## orthorhombic Mg6Ge2Si in Immm, evaluated at temperature T = 600 K
DFT-r2SCAN results
κ_L,a: 3.5 W/m·K
phonon thermal conductivity along b: 3.4 W/m·K
κ_L along c: 3.1 W/m·K

## BiGa2Al(BO3)4 in C2, at 300 K
DFT-r2SCAN results
κ_L,a: 6.2 W/m·K
phonon thermal conductivity along b: 6.5 W/m·K
κ_L along c: 6.4 W/m·K

## SrZnAsF in P4/nmm, at 300 K
DFT-r2SCAN results
phononic part of the thermal conductivity: 4.3 W/m·K
isotopically pure κ_ph: 4.3 W/m·K
lattice thermal conductivity at a crystallite size of 100 nm: 3.0 W/m·K
lattice thermal diffusivity: 2.1 mm²/s
constant-volume heat capacity: 2.04 MJ/(m³ K)
heat-capacity-weighted anharmonic linewidth-to-frequency ratio in percent: 2.2

## ZnS in P3m1, at 600 K
DFT-r2SCAN results
phononic part of the thermal conductivity: 11 W/m·K
isotopically pure κ_ph: 11 W/m·K
lattice thermal conductivity at a crystallite size of 100 nm: 5.8 W/m·K
lattice thermal diffusivity: 5.3 mm²/s
constant-volume heat capacity: 2.06 MJ/(m³ K)
heat-capacity-weighted anharmonic linewidth-to-frequency ratio in percent: 4.1

## orthorhombic Ag2SnTe2S in Cmc2_1, evaluated at temperature T = 300 K
r²SCAN+rVV10 results
phononic part of the thermal conductivity: 0.43 W/m·K
isotopically pure κ_ph: 0.43 W/m·K
lattice thermal conductivity at a crystallite size of 100 nm: 0.35 W/m·K
lattice thermal diffusivity: 0.32 mm²/s
constant-volume heat capacity: 1.35 MJ/(m³ K)
heat-capacity-weighted anharmonic linewidth-to-frequency ratio in percent: 7.7

## double perovskite Ba2MnWO6, evaluated at temperature T = 300 K
r²SCAN+U results
phononic part of the thermal conductivity: 4.3 W/m·K
isotopically pure κ_ph: 4.3 W/m·K
lattice thermal conductivity at a crystallite size of 100 nm: 3.4 W/m·K
lattice thermal diffusivity: 1.8 mm²/s
constant-volume heat capacity: 2.45 MJ/(m³ K)
heat-capacity-weighted anharmonic linewidth-to-frequency ratio in percent: 2.2

## Y2O2(SO4) in C2/c, at 300 K
DFT-r2SCAN results
phononic part of the thermal conductivity: 4.4 W/m·K
isotopically pure κ_ph: 4.4 W/m·K
lattice thermal conductivity at a crystallite size of 100 nm: 3.6 W/m·K
lattice thermal diffusivity: 1.8 mm²/s
constant-volume heat capacity: 2.46 MJ/(m³ K)
heat-capacity-weighted anharmonic linewidth-to-frequency ratio in percent: 1.7

## orthorhombic MnTiO3 in Cmcm, evaluated at temperature T = 300 K
r²SCAN+U results
κ_L,a: 5.5 W/m·K
phonon thermal conductivity along b: 4.5 W/m·K
κ_L along c: 8.6 W/m·K

## alpha-V2O5 in Pmmn, evaluated at temperature T = 600 K
r²SCAN+rVV10 results
phononic part of the thermal conductivity: 3.6 W/m·K
isotopically pure κ_ph: 3.6 W/m·K
lattice thermal conductivity at a crystallite size of 100 nm: 3.2 W/m·K
lattice thermal diffusivity: 1.2 mm²/s
constant-volume heat capacity: 3.01 MJ/(m³ K)
heat-capacity-weighted anharmonic linewidth-to-frequency ratio in percent: 5.5

## orthorhombic ZnMnScS4 in Imma, evaluated at temperature T = 300 K
DFT-r2SCAN results
remark: metallic, and in good metals electrons carry most of the heat; the lattice part leaves out scattering by electrons, so may be too high
κ_L,a: 5.9 W/m·K
phonon thermal conductivity along b: 5.2 W/m·K
κ_L along c: 5.2 W/m·K

## monoclinic SrYAgSe3 in P2_1/m, evaluated at temperature T = 300 K
r²SCAN+rVV10 results
phononic part of the thermal conductivity: 1.4 W/m·K
isotopically pure κ_ph: 1.5 W/m·K
lattice thermal conductivity at a crystallite size of 100 nm: 1.1 W/m·K
lattice thermal diffusivity: 0.94 mm²/s
constant-volume heat capacity: 1.54 MJ/(m³ K)
heat-capacity-weighted anharmonic linewidth-to-frequency ratio in percent: 3.0

## SrCa2S3 in Immm, at 600 K
DFT-r2SCAN results
κ_L,a: 4.7 W/m·K
phonon thermal conductivity along b: 4.6 W/m·K
κ_L along c: 3.7 W/m·K

## orthorhombic Cu2CdSnTe2Se2 in Fmm2, evaluated at temperature T = 300 K
r²SCAN+rVV10 results
κ_L,a: 4.4 W/m·K
phonon thermal conductivity along b: 4.1 W/m·K
κ_L along c: 3.3 W/m·K

## monoclinic Pd2P2O7 in C2/c, evaluated at temperature T = 600 K
DFT-r2SCAN results
phononic part of the thermal conductivity: 3.0 W/m·K
isotopically pure κ_ph: 3.1 W/m·K
lattice thermal conductivity at a crystallite size of 100 nm: 2.4 W/m·K
lattice thermal diffusivity: 1.1 mm²/s
constant-volume heat capacity: 2.83 MJ/(m³ K)
heat-capacity-weighted anharmonic linewidth-to-frequency ratio in percent: 3.3

## hexagonal ordered BaTe0.5S0.5 in P6_3/mmc, evaluated at temperature T = 600 K
r²SCAN+rVV10 results
phononic part of the thermal conductivity: 1.3 W/m·K
isotopically pure κ_ph: 1.3 W/m·K
lattice thermal conductivity at a crystallite size of 100 nm: 1.0 W/m·K
lattice thermal diffusivity: 1.2 mm²/s
constant-volume heat capacity: 1.09 MJ/(m³ K)
heat-capacity-weighted anharmonic linewidth-to-frequency ratio in percent: 4.7

## Cu2FeSn3S8 in R-3m, at 600 K
DFT-r2SCAN results
phononic part of the thermal conductivity: 1.7 W/m·K
isotopically pure κ_ph: 1.7 W/m·K
lattice thermal conductivity at a crystallite size of 100 nm: 1.3 W/m·K
lattice thermal diffusivity: 0.85 mm²/s
constant-volume heat capacity: 2.03 MJ/(m³ K)
heat-capacity-weighted anharmonic linewidth-to-frequency ratio in percent: 7.6

## triclinic ZnVSiO5 in P-1, evaluated at temperature T = 300 K
r²SCAN+U results
phononic part of the thermal conductivity: 4.4 W/m·K
isotopically pure κ_ph: 4.4 W/m·K
lattice thermal conductivity at a crystallite size of 100 nm: 3.4 W/m·K
lattice thermal diffusivity: 1.7 mm²/s
constant-volume heat capacity: 2.65 MJ/(m³ K)
heat-capacity-weighted anharmonic linewidth-to-frequency ratio in percent: 2.8

## rhombohedral FeAl(BO3)2 in R-3, evaluated at temperature T = 300 K
r²SCAN+U results
phononic part of the thermal conductivity: 21 W/m·K
isotopically pure κ_ph: 21 W/m·K
lattice thermal conductivity at a crystallite size of 100 nm: 13 W/m·K
lattice thermal diffusivity: 7.2 mm²/s
constant-volume heat capacity: 2.89 MJ/(m³ K)
heat-capacity-weighted anharmonic linewidth-to-frequency ratio in percent: 0.79

## monoclinic Hf2ZrNi4As4 in Pm, evaluated at temperature T = 300 K
DFT-r2SCAN results
remark: metallic, and in good metals electrons carry most of the heat; the lattice part leaves out scattering by electrons, so may be too high
κ_L,a: 3.2 W/m·K
phonon thermal conductivity along b: 5.2 W/m·K
κ_L along c: 4.3 W/m·K

## C40 TaGe2, evaluated at temperature T = 600 K
DFT-r2SCAN results
remark: metallic, and in good metals electrons carry most of the heat; by r2SCAN, their part is 17 W/(m K) at 300 K; the lattice part leaves out scattering by electrons, so may be too high
phononic part of the thermal conductivity: 4.3 W/m·K
isotopically pure κ_ph: 4.4 W/m·K
lattice thermal conductivity at a crystallite size of 100 nm: 3.2 W/m·K
lattice thermal diffusivity: 1.7 mm²/s
constant-volume heat capacity: 2.55 MJ/(m³ K)
heat-capacity-weighted anharmonic linewidth-to-frequency ratio in percent: 1.1

## rhombohedral GeSb2Te4 in R3m, evaluated at temperature T = 300 K
r²SCAN+rVV10 results
phononic part of the thermal conductivity: 1.3 W/m·K
isotopically pure κ_ph: 1.4 W/m·K
lattice thermal conductivity at a crystallite size of 100 nm: 1.1 W/m·K
lattice thermal diffusivity: 1.0 mm²/s
constant-volume heat capacity: 1.30 MJ/(m³ K)
heat-capacity-weighted anharmonic linewidth-to-frequency ratio in percent: 2.8
experimental value: GeSb2Te4 (alloy, R-3m): thermal conductivity = 0.4 W/(m K) (along c, 300 K, less the electrons' part, total conductivity less Wiedemann-Franz electronic part)

## Cs6AlSb3 in P21/m, at 300 K
r²SCAN+rVV10 results
phononic part of the thermal conductivity: 0.39 W/m·K
isotopically pure κ_ph: 0.39 W/m·K
lattice thermal conductivity at a crystallite size of 100 nm: 0.33 W/m·K
lattice thermal diffusivity: 0.42 mm²/s
constant-volume heat capacity: 0.93 MJ/(m³ K)
heat-capacity-weighted anharmonic linewidth-to-frequency ratio in percent: 3.7

## monoclinic Ba5CrN5 in C2/m, evaluated at temperature T = 300 K
r²SCAN+rVV10 results
κ_L,a: 3.6 W/m·K
phonon thermal conductivity along b: 3.3 W/m·K
κ_L along c: 1.4 W/m·K

## tetragonal BaMgAsF in P4/nmm, evaluated at temperature T = 300 K
DFT-r2SCAN results
phononic part of the thermal conductivity: 5.2 W/m·K
isotopically pure κ_ph: 5.3 W/m·K
lattice thermal conductivity at a crystallite size of 100 nm: 3.5 W/m·K
lattice thermal diffusivity: 3.1 mm²/s
constant-volume heat capacity: 1.67 MJ/(m³ K)
heat-capacity-weighted anharmonic linewidth-to-frequency ratio in percent: 1.5

## monoclinic MnPS4 in C2/m, evaluated at temperature T = 300 K
r²SCAN+rVV10 results
remark: metallic, and in good metals electrons carry most of the heat; the lattice part leaves out scattering by electrons, so may be too high
κ_L,a: 8.7 W/m·K
phonon thermal conductivity along b: 25 W/m·K
κ_L along c: 35 W/m·K

## Ca3Se2S in P-3m1, at 300 K
r²SCAN+rVV10 results
κ_L,a: 10 W/m·K
phonon thermal conductivity along b: 10 W/m·K
κ_L along c: 8.7 W/m·K

## hexagonal Ba3AlN3 in P6_3/m, evaluated at temperature T = 300 K
DFT-r2SCAN results
phononic part of the thermal conductivity: 2.6 W/m·K
isotopically pure κ_ph: 2.6 W/m·K
lattice thermal conductivity at a crystallite size of 100 nm: 1.8 W/m·K
lattice thermal diffusivity: 1.7 mm²/s
constant-volume heat capacity: 1.52 MJ/(m³ K)
heat-capacity-weighted anharmonic linewidth-to-frequency ratio in percent: 3.4

## Lu2O2S in P-3m1, at 600 K
DFT-r2SCAN results
κ_L,a: 7.7 W/m·K
phonon thermal conductivity along b: 7.7 W/m·K
κ_L along c: 5.0 W/m·K

## trigonal NiTiTeO6 in P-31c, evaluated at temperature T = 300 K
r²SCAN+U results
phononic part of the thermal conductivity: 7.7 W/m·K
isotopically pure κ_ph: 7.8 W/m·K
lattice thermal conductivity at a crystallite size of 100 nm: 5.0 W/m·K
lattice thermal diffusivity: 2.8 mm²/s
constant-volume heat capacity: 2.75 MJ/(m³ K)
heat-capacity-weighted anharmonic linewidth-to-frequency ratio in percent: 1.8

## gamma′-GaSe in R-3m, at 300 K
r²SCAN+rVV10 results
κ_L,a: 22 W/m·K
phonon thermal conductivity along b: 22 W/m·K
κ_L along c: 1.8 W/m·K
experimental value: GaSe (P-6m2): thermal conductivity = 2 W/(m K) (single crystal, along c, 300 K, read from curves of Guseinov & Rasulov 1966); GaSe (phase not stated): thermal conductivity = 9 W/(m K) (in the basal plane)

## triclinic CaPdVO5 in P-1, evaluated at temperature T = 300 K
DFT-r2SCAN results
phononic part of the thermal conductivity: 3.3 W/m·K
isotopically pure κ_ph: 3.4 W/m·K
lattice thermal conductivity at a crystallite size of 100 nm: 2.7 W/m·K
lattice thermal diffusivity: 1.3 mm²/s
constant-volume heat capacity: 2.48 MJ/(m³ K)
heat-capacity-weighted anharmonic linewidth-to-frequency ratio in percent: 2.8

## orthorhombic Ga2Se3, evaluated at temperature T = 300 K
r²SCAN+rVV10 results
κ_L,a: 12 W/m·K
phonon thermal conductivity along b: 5.5 W/m·K
κ_L along c: 4.7 W/m·K
experimental value: Ga2Se3 (phase not stated): thermal conductivity = 0.5 W/(m K) (298 K); Ga2Se3 (sphalerite, F-43m): thermal conductivity = 0.51 W/(m K) (300 K, lattice part)